We ran HSEsol on Fe substituting for Al (site 2 of 3) in Al3InGa2N6 (P1) (1 in 9) and found that its calculated largest energy gap near the Fermi level is 3.146 eV, its calculated HOMO-LUMO gap is 3.146 eV, its total spin moment per cell is 5 Bohr magnetons and its largest atomic spin magnetic moment is 3.764 Bohr magnetons. We ran HSE06 on rhombohedral FeF3 (R-3c) (remark: not the ground state) and found that its calculated largest energy gap near the Fermi level is 3.898 eV, its calculated HOMO-LUMO gap is 3.898 eV and its largest atomic spin magnetic moment is 4.405 Bohr magnetons. In experiments on it, the ordered moment is 4.45 μB (rhombohedral, for Fe, neutron diffraction). When rhombohedral Cu3TeS3Cl (R3m, rhombohedral) is calculated with HSE06, the calculated largest energy gap near the Fermi level is 1.906 eV and the calculated HOMO-LUMO gap is 1.906 eV. When rhombohedral GaB4N5 (R3m, rhombohedral) is calculated with HSE06, the calculated largest energy gap near the Fermi level is 3.568 eV and the calculated HOMO-LUMO gap is 3.568 eV. We ran HSE06 on the neutral Rb_{i} defect in rock-salt RbBr (supercell of 32 atoms) and found that its calculated largest energy gap near the Fermi level is 5.277 eV, its calculated HOMO-LUMO gap is 0.000 eV and its largest atomic spin magnetic moment is 0.006 Bohr magnetons. In the lab, undoped RbBr (rocksalt, Fm-3m) shows a band gap of 7.4 eV. We ran HSE06@PBE on the P_{N} defect in cubic AlN (F-43m, cubic) (1/27 substitution) and found that its calculated largest energy gap near the Fermi level is 3.362 eV and its calculated HOMO-LUMO gap is 3.362 eV. In the lab, undoped AlN (zinc blende, F-43m) shows a band gap of 5.34 eV (indirect). When trigonal MgHgSe2 (P3m1, trigonal) is calculated with AM05, the calculated largest energy gap near the Fermi level is 0.577 eV and the calculated HOMO-LUMO gap is 0.577 eV. When trigonal La5YO9 (P3m1, trigonal) is calculated with PBEsol, the calculated largest energy gap near the Fermi level is 3.777 eV and the calculated HOMO-LUMO gap is 3.777 eV. We ran BLYP+D3 on a 2D sheet of InGaSSe and found that its calculated largest energy gap near the Fermi level is 1.687 eV and its calculated HOMO-LUMO gap is 1.687 eV. We ran r2SCAN on a neutral Ge-on-Si antisite in Ge2SiN4 (I-42d) (28-atom cell) and found that its calculated largest energy gap near the Fermi level is 3.037 eV and its calculated HOMO-LUMO gap is 3.037 eV. When the Au_{Cd} defect in tetragonal ZnCdGe2P4 (I-4, tetragonal) (1/4 substitution) is calculated with AM05, the calculated largest energy gap near the Fermi level is 0.867 eV and the calculated HOMO-LUMO gap is 0.000 eV. We ran r2SCAN on the Ga_{Sn} defect in tetragonal SnSiO4 (P-42_1m, tetragonal) (1/4 substitution) and found that its calculated largest energy gap near the Fermi level is 3.311 eV and its calculated HOMO-LUMO gap is 0.000 eV. When the neutral S_{Se} defect in trigonal Pb2SSe (P3m1, trigonal) (supercell of 36 atoms) is calculated with HSE06, the calculated largest energy gap near the Fermi level is 1.692 eV and the calculated HOMO-LUMO gap is 1.692 eV. Experiment gives undoped PbS0.5Se0.5 (alloy, Fm-3m) a band gap of 0.33 eV (300 K). We ran PBE on the neutral V_{Zn} defect in zinc-blende ZnS (F-43m, cubic) (supercell of 32 atoms) (remark: doubtful: the moment doesn't fit the electron count, so bands are partly filled on this k-mesh) and found that its calculated largest energy gap near the Fermi level is 2.039 eV and its calculated HOMO-LUMO gap is 0.000 eV. Measurements on undoped ZnS (β, F-43m) find a band gap of 3.6 eV (0 K). When the neutral V_{S} defect (site 1 of 3) in trigonal ZrSnS3Se (P3m1, trigonal) (supercell of 24 atoms) is calculated with HSE06@PBE, the calculated largest energy gap near the Fermi level is 1.316 eV and the calculated HOMO-LUMO gap is 1.316 eV. We ran PBEsol on the neutral V_{Zn} defect (site 2 of 2) in trigonal Hg2Zn2S3Se (P3m1, trigonal) (supercell of 32 atoms) and found that its calculated largest energy gap near the Fermi level is 0.340 eV and its calculated HOMO-LUMO gap is 0.000 eV.